First-principles data

Calculations on ordered Si0.75Ge0.25O2 (Cmmm, #65) with GGA-PBE yield a shear modulus (Hill average) of 178.2 GPa, a Young's modulus (Hill average) of 432.7 GPa, a Poisson's ratio (Hill average) of 0.214, a longitudinal speed of sound in a polycrystal of 10.25 km/s and a transverse speed of sound in a polycrystal of 6.179 km/s. Calculations on ordered Ta0.5Nb0.5O2 (Pmn21, #31) with SevenNet-0 (machine-learned potential) yield a shear modulus (Hill average) of 67.57 GPa, a Young's modulus (Hill average) of 181.7 GPa, a Poisson's ratio (Hill average) of 0.344, a longitudinal speed of sound in a polycrystal of 6.082 km/s, a transverse speed of sound in a polycrystal of 2.963 km/s and an elastic Debye temperature of 431.1 K. Measurements on CdSe (F-43m) find a Young's modulus of 53 GPa (film, on GaSb (211)B substrate, nanoindentation). Measurements on CdSe (P63mc) find a shear modulus of 15.3 GPa. Calculations on zinc-blende CdSe (F-43m) with GGA-PBEsol yield a shear modulus (Hill average) of 15.30 GPa, a Young's modulus (Hill average) of 41.82 GPa, an elastic constant C11 of 63.77 GPa, an elastic constant C12 of 46.54 GPa and an elastic constant C44 of 22.47 GPa. Calculations on Sn2SbCl (P-6m2, #187) with PET-OMAD-S (machine-learned potential) yield a shear modulus (Hill average) of 10.25 GPa, a Young's modulus (Hill average) of 28.30 GPa, an elastic constant C11 of 49.66 GPa, an elastic constant C12 of 32.04 GPa, an elastic constant C13 of 36.08 GPa and an elastic constant C33 of 47.18 GPa. In experiments on GeTe (R3m), the shear modulus is 20 GPa (resonant ultrasound spectroscopy at room temperature) and the Young's modulus is 50.9 GPa (resonant ultrasound spectroscopy at room temperature). With r2SCAN+rVV10, we obtain for gamma-GeTe (Pnma) a shear modulus (Hill average) of 28.83 GPa and a Young's modulus (Hill average) of 62.58 GPa. Measurements on WO3 (phase not stated) find a Debye temperature of 380 K (1 to 55 K, calorimetric, heat capacity). Calculations on hexagonal WO3 (P6/mmm) with PET-OMat-S (machine-learned potential) yield a shear modulus (Hill average) of 110.4 GPa, a Young's modulus (Hill average) of 272.0 GPa, a Poisson's ratio (Hill average) of 0.232, a longitudinal speed of sound in a polycrystal of 7.175 km/s, a transverse speed of sound in a polycrystal of 4.237 km/s and an elastic Debye temperature of 558.7 K. When CdS (P63mc) is measured, the shear modulus is 15 GPa, the Young's modulus is 42 GPa, the C11 is 86.5 GPa (greenockite, single crystal, 298 K), the C12 is 52.08 GPa (hexagonal, single crystal, 298 K), the C13 is 46.2 GPa (hexagonal, single crystal, constant electric field) and the C33 is 93.9 GPa (hexagonal (6mm), single crystal). Calculations on wurtzite CdS (P63mc) with PET-OMat-S (machine-learned potential) yield a shear modulus (Hill average) of 17.44 GPa, a Young's modulus (Hill average) of 47.16 GPa, an elastic constant C11 of 77.25 GPa, an elastic constant C12 of 44.07 GPa, an elastic constant C13 of 37.20 GPa and an elastic constant C33 of 85.89 GPa. Measurements on Ge (Fd-3m) find a shear modulus of 54.8 GPa and a Young's modulus of 128 GPa. With r²SCAN, we obtain for hexagonal-diamond germanium (P63/mmc, #194) a shear modulus (Hill average) of 54.08 GPa, a Young's modulus (Hill average) of 129.3 GPa, an elastic constant C11 of 150.9 GPa, an elastic constant C12 of 37.26 GPa, an elastic constant C13 of 22.13 GPa and an elastic constant C33 of 171.2 GPa. With PET-OMat-S (machine-learned potential), we obtain for ZrWN2 (Pmm2, #25) a shear modulus (Hill average) of 177.8 GPa, a Young's modulus (Hill average) of 445.3 GPa, a Poisson's ratio (Hill average) of 0.252, a longitudinal speed of sound in a polycrystal of 6.912 km/s, a transverse speed of sound in a polycrystal of 3.980 km/s and an elastic Debye temperature of 588.0 K. With PET-OMat-S (machine-learned potential), we obtain for TaRuIrCo (Pmmm, #47) a shear modulus (Hill average) of 142.4 GPa, a Young's modulus (Hill average) of 362.3 GPa, a Poisson's ratio (Hill average) of 0.272, a longitudinal speed of sound in a polycrystal of 5.370 km/s, a transverse speed of sound in a polycrystal of 3.005 km/s and an elastic Debye temperature of 412.9 K. With GFN1-xTB (tight binding), we obtain for Al4P2AsSb (R3m, #160) a shear modulus (Hill average) of 12.73 GPa, a Young's modulus (Hill average) of 35.99 GPa, an elastic constant C11 of 104.1 GPa, an elastic constant C12 of 64.55 GPa, an elastic constant C13 of 40.05 GPa and an elastic constant C33 of 128.2 GPa. Calculations on Ta2Zr3MoC6 (P3m1, #156) with PET-OMAD-S (machine-learned potential) yield a shear modulus (Hill average) of 162.9 GPa, a Young's modulus (Hill average) of 404.5 GPa, an elastic constant C11 of 467.8 GPa, an elastic constant C12 of 145.3 GPa, an elastic constant C13 of 170.8 GPa and an elastic constant C33 of 434.4 GPa. Calculations on Ga2AlPAs2 (Imm2, #44) with PET-OMat-S (machine-learned potential) yield a shear modulus (Hill average) of 41.44 GPa, a Young's modulus (Hill average) of 103.0 GPa, a Poisson's ratio (Hill average) of 0.243, a Vickers hardness (empirical estimate) of 6.257 GPa, a longitudinal speed of sound in a polycrystal of 5.369 km/s and a transverse speed of sound in a polycrystal of 3.129 km/s. Calculations on Y2Ga2AlN5 (R-3m, #166) with MACE-MPA-0 (machine-learned potential) yield a shear modulus (Hill average) of 64.13 GPa, a Young's modulus (Hill average) of 171.5 GPa, an elastic constant C11 of 289.2 GPa, an elastic constant C12 of 129.7 GPa, an elastic constant C13 of 85.60 GPa and an elastic constant C33 of 404.8 GPa. With MACE-MPA-0 (machine-learned potential), we obtain for Hg3S2Se (P3m1, #156) a shear modulus (Hill average) of 13.69 GPa, a Young's modulus (Hill average) of 37.27 GPa, an elastic constant C11 of 67.72 GPa, an elastic constant C12 of 34.10 GPa, an elastic constant C13 of 30.26 GPa and an elastic constant C33 of 77.48 GPa. Calculations on MoAg (P-6m2) with MACE-MPA-0 (machine-learned potential) yield a shear modulus (Hill average) of 25.04 GPa, a Young's modulus (Hill average) of 71.21 GPa, an elastic constant C11 of 198.4 GPa, an elastic constant C12 of 185.0 GPa, an elastic constant C13 of 86.26 GPa and an elastic constant C33 of 260.5 GPa.